DFT-HSE06 run on Zn2SnTe4 (zinc tin telluride) in I-4 finished: formation energy = -0.4 eV/atom
DFT (LDA) run on palladium(II) selenite (PdSeO3) in P2_1/m, -0.8% biaxial strain in the (001) plane finished: volume = 14 Å³/atom; vs measured: unstrained PdSeO3 (P21/m): volume = 15.14 Å³/atom (193 K, diffraction)